Task: estimate the GFN1-xTB (tight binding) result for c-BAs (+1.6% biaxial strain in the (111) plane, other dimensions held).
Answer: harmonic mean of the directional hole effective masses 0.203 m_0, E_strain 8.270 meV per atom and mean in-plane stress (negative in compression) 6.089 GPa

Task: estimate the PBEsol result for the Rh-Al compound RhAl (R-3m).
Answer: a-axis lattice constant 4.203 Å, unit-cell parameter c 5.152 Å, density 8.211 g/cm^3, average nearest-neighbor distance 2.574 Å and Rh–neighbour distance averaged over the 8 closest atoms 2.574 Å
In experiments on RhAl (Pm-3m), the density is 8.1 g/cm³ (X-ray).

Q: What does PBEsol give for SiOs (Pm-3m)?
A: The bulk resistivity at room temperature is 4.3 micro-ohm cm.

Q: What does PET-MAD-S 1.6 (machine-learned potential) give for antifluorite Li2S (-1.5% biaxial strain in the (110) plane)?
A: The lowest Γ-point phonon frequency excluding acoustic modes (imaginary reported as negative) is 335.4 cm^-1.

Q: What does TPSS give for NbRuN (niobium ruthenium nitride) (P4/nmm)?
A: The electronic density of states near the Fermi level (within about 0.2 eV) is 0.662 states/eV per atom.

Q: What does PBE give for B2 CoAl (Pm-3m) (+0.75% uniaxial strain along [110])?
A: The electronic density of states near the Fermi level (within about 0.2 eV) is 0.421 states/eV per atom, the E_strain is 0.651 meV per atom and the σ (uniaxial, tension positive) is 2.298 GPa.

Q: What does PBEsol give for beta-GaN?
A: The bulk modulus K is 188 GPa.
Measurements on GaN (hexagonal, P63mc) find a bulk modulus of 210 GPa (Voigt average of measured single-crystal stiffnesses).

Q: What does PBEsol give for ScAlN2 (P-4m2) (-0.8% biaxial strain in the (001) plane)?
A: The mean atomic volume is 12.2 Å^3/atom.

Q: What does r²SCAN give for RbO3Cl (R3m)?
A: The E_form is -0.84 eV per atom.
Measurements on it find a formation enthalpy of -392.4 kJ/mol (298 K).

Task: estimate the PET-OMAD-S (machine-learned potential) result for NaGe3 (sodium germanide) (Pm-3m) (remark: without LO-TO splitting).
Answer: highest phonon wavenumber at q = 0 (without LO–TO splitting) 235 cm^-1

Task: estimate the PBEsol result for CrB-type NbB (+1% uniaxial strain along [010]).
Answer: a-axis lattice constant 3.269 Å, unit-cell parameter b 8.777 Å, unit-cell parameter c 3.148 Å, density 7.627 g/cm^3, average nearest-neighbor distance 2.134 Å and minimum first-shell distance around B 1.874 Å
When NbB (Cmcm) is measured, a = 3.298, b = 8.724, c = 3.166 Å (diffraction, on the paper's own axes). When unstrained NbB (orthorhombic, Cmcm) is measured, the density is 7.6 g/cm³ (calculated from the unit cell).

Q: What does SevenNet-0 (machine-learned potential) give for the Nb-Co-Al compound NbCo2Al (P4/mmm) (remark: without LO-TO splitting)?
A: The highest phonon wavenumber at q = 0 (without LO–TO splitting) is 272 cm^-1.

Task: estimate the PBEsol result for L12 In3Y (+1.5% biaxial strain in the (001) plane, other dimensions held).
Answer: phonon-limited basal-plane resistivity at 300 K 14.39 micro-ohm cm, phonon-limited resistivity along the c axis at 300 K 12.95 micro-ohm cm, λep 0.477 and average distance an electron travels between collisions at 300 K 9.104 nm
As measured, unstrained In3Y (Pm-3m) has a resistivity of 8 μΩ cm (single crystal, 295 K, four-wire resistance).

Q: What does PBE give for Ca2ZnP2 (calcium zinc phosphide) (I4/mmm)?
A: The harmonic mean of the directional hole effective masses is 0.417 m_0.

Task: estimate the PBEsol result for BaAuSb (P63/mmc).
Answer: a-axis lattice constant 4.749 Å, unit-cell parameter c 9.220 Å, density 8.413 g/cm^3 and average nearest-neighbor distance 3.022 Å
As measured, BaAuSb (P63/mmc) has a = 4.75, c = 9.327 Å (synchrotron powder X-ray diffraction).

Task: estimate the LDA (VWN) result for Hf3ZrN4 (hafnium zirconium nitride) (Pm-3m) (on the lattice of Hf3TiN4).
Answer: computed bandgap energy 0.00 eV

Task: estimate the MACE-MPA-0 (machine-learned potential) result for rock-salt ScSb.
Answer: bulk modulus K 66 GPa
In the lab, it shows a bulk modulus of 58 GPa.

Q: What does PBEsol give for the Li-Cu compound Li3Cu (Pm-3m) (remark: without LO-TO splitting)?
A: The highest phonon wavenumber at q = 0 (without LO–TO splitting) is 430 cm^-1.

Q: What does PBE give for antifluorite Li2Se (+0.8% uniaxial strain along [001])?
A: The harmonic mean of the directional hole effective masses is 0.588 m_0, the E_strain is 0.206 meV per atom and the σ (uniaxial, tension positive) is 0.474 GPa.

Q: What does PBE give for Zr2CB (P-3m1) (on the lattice of Zr2CN)?
A: The electronic density of states near the Fermi level (within about 0.2 eV) is 0.465 states/eV per atom and the mean carrier speed at the Fermi energy is 4.445 10⁵ m/s.

Q: What does PBEsol give for TaNbMoC2 (tantalum niobium molybdenum carbide) (R3m)?
A: The density is 10.76 g/cm^3, the average nearest-neighbor distance is 2.145 Å, the a-axis lattice constant is 3.095 Å, the unit-cell parameter c is 21.98 Å and the mean Ta-site bond distance (CN = 3) is 2.156 Å.

Q: What does PBEsol give for fcc La (Fm-3m) (+2% biaxial strain in the (001) plane, other dimensions held)?
A: The electronic density of states near the Fermi level (within about 0.2 eV) is 1.854 states/eV per atom, the mean carrier speed at the Fermi energy is 4.395 10⁵ m/s, the polarization-averaged intraband plasma energy is 5.762 eV, the intraband plasma energy for polarisation parallel to the basal plane is 5.756 eV, the bare c-axis plasma frequency ωp,c is 5.774 eV and the directionally averaged resistivity–mean free path product is 7.276 10⁻¹⁶ Ω m².

Q: What does PBE give for Cu (Fm-3m) (+0.8% biaxial strain in the (001) plane)?
A: The ab-plane ρ × λ is 6.758 10⁻¹⁶ Ω m², the ρλ figure of merit for c-axis transport is 6.824 10⁻¹⁶ Ω m², the E_strain is 0.139 meV per atom and the mean in-plane stress (negative in compression) is 0.564 GPa.

Task: estimate the AM05 result for Ge3Sn (P-4m2).
Answer: mean atomic volume 26.0 Å^3/atom